Calculated properties

In the lab, CuO (C2/c) shows a volume of 10.13 Å³/atom (diffraction).
Q: What does vdW-DF2 give for monoclinic CuO (C2/c)?
A: The volume is 12 Å³/atom.